Computed values

TaInPI, sheet; HSE03 (remark: doubtful: this k-mesh is coarse for a metal); electron work function 3.44 eV
In₃GaN₄ in Pm-3m, no. 221; GGA-PBE; volume 12.4 Å³ per atom
MgSn₅O₆ in P4mm, no. 99; HSE06@PBE; calculated min. direct gap 2.131 eV
SnCSi₆ in R3m, no. 160; GFN1-xTB (tight binding) (remark: without LO-TO splitting); maximum zone-center phonon frequency (no LO-TO splitting) 501 cm⁻¹
WMoSe₂Te₂ in P-6m2, no. 187; HSE06@PBE; calculated min. direct gap 1.161 eV
NiAgAl₃ in P3m1, no. 156, biaxially strained by +3.6% in the (0001) plane; r²SCAN+rVV10; D(E) averaged from about 0.4 eV below to about 0.4 eV above EF 0.205 states/eV per atom; ΔE vs. the undeformed cell 32.11 meV atom⁻¹; avg. in-plane stress (+ = tension) 8.726 GPa
Hf3Ti3N4 in R32, at 16 GPa; revTPSS; D(E) averaged from about 0.2 eV below to about 0.2 eV above EF 0.379 states/eV per atom
Al₄PAs₂Sb in P3m1, no. 156; SevenNet-0 (machine-learned potential); lowest zone-center optical phonon frequency (negative if imaginary) 43.14 cm⁻¹
PbB₂GeO₆ in R-3, no. 148, biaxially strained by +1.5% in the (0001) plane; GGA-PBEsol; out-of-plane strain ε⊥ for the (0001) orientation -2.051 %
Ru7Co in P4/mmm, +1.6% uniaxial strain along [001]; GGA-PBEsol; volume 13.1 Å³ per atom
cubic ScN; LDA; volume 10.9 Å³ per atom; vs experiment: volume 11.46 Å³/atom (diffraction)
HfSnS4 in I41/a; PET-OMat-S (machine-learned potential); volume 21.2 Å³ per atom
HfZrTi₂S₈ in Pm, no. 6, (001) biaxial strain, ε∥ = -3.6%, ε⊥ = 0; GGA-PBE; calculated min. direct gap 0.252 eV
simple cubic Si, biaxially strained by +2% in the (111) plane; PET-OMAD-S (machine-learned potential); volume 16.0 Å³ per atom; vs experiment: unstrained Si (Fd-3m): volume 20.02 Å³/atom (300 K, diffraction)
Ba₂PbSn₃O₉ in P4/mmm, no. 123; r²SCAN; CBM effective mass 0.24 m_e
GeSiO₄ in Cmmm, no. 65, uniaxially strained by +1% along [100]; rigid-ion Morse (force field); volume 8.9 Å³ per atom
Na6S2O8FCl in Fm-3m; PBE+D4; volume 14.3 Å³ per atom; vs experiment: volume 14.19 Å³/atom (diffraction)
Pb₂Sn₂S₃Se in Pm, no. 6, [010]–[100] shear strain: +3%; HSE (remark: doubtful: the step to a band edge, which was taken from another method's bands, may not hold here); calculated band gap 0.00 eV
Al₂AsPO₈ in P222, no. 16; optB88-vdW; CBM effective mass 0.78 m_e
LaRu4P12 in Im-3, -1.5% biaxial strain in the (001) plane; optB88-vdW; calculated band gap 0.00 eV; vs experiment: unstrained LaRu4P12 (filled skutterudite, Im-3): band gap 0 eV (a metal, no gap)
Sc2PCl3 in P4/mmm; MACE-MPA-0 (machine-learned potential); VRH shear modulus G 32.66 GPa; isotropic Young's modulus in the Voigt–Reuss–Hill (VRH) scheme 81.69 GPa; C11 124.5 GPa; C12 29.08 GPa; C13 5.20 GPa; C33 163.9 GPa
GeSi₃O₈ in C2, no. 5; GGA-PBEsol; calculated band gap 4.77 eV
In₄Se₃S in P-6m2, no. 187; optB88-vdW (remark: doubtful: the gap is so narrow that the bands may be inverted); hole eff. mass (directional harmonic avg.) 0.094 m_e
VSiC₂ in P-4m2, no. 115; HSE; net magnetization 0.25 μB per atom
ZrMoTe₄ in P-6m2, no. 187; GGA-PBEsol; D(E) averaged from about 0.2 eV below to about 0.2 eV above EF 0.351 states/eV per atom
SnSiO₄ in P321, no. 150; r²SCAN; volume 19.4 Å³ per atom
MgAl₂O₄ spinel, biaxially strained by -1.5% in the (001) plane; GGA-PBEsol; εs 8.0; vs experiment: unstrained MgAl2O4 (spinel, Fd-3m): static permittivity 8 (ceramic)
Ag₂CoSnO₄ in Pc, no. 7; PBE+U; lattice parameter a 5.773 Å; cell parameter along the b axis 5.871 Å; c 9.352 Å; conventional-cell β 128.0 deg
hcp Pd in P6₃/mmc, no. 194; GGA-PBEsol (remark: without LO-TO splitting); maximum zone-center phonon frequency (no LO-TO splitting) 226 cm⁻¹
Al₂Te₃ in R3, no. 146; HSE03; calculated band gap 1.18 eV; vs experiment: Al2Te3 (phase not stated): band gap 2.5 eV
ZnFeCr4S8 in F-43m; GGA-PBE (remark: not the ground state); net magnetization 1.12 μB per atom
Nb₂RhCoAl₄ in R-3m, no. 166, at 12 gigapascals; WC (remark: doubtful); D(E) averaged from about 0.2 eV below to about 0.2 eV above EF 0.522 states/eV per atom; DOS spin polarization near EF 12.31 %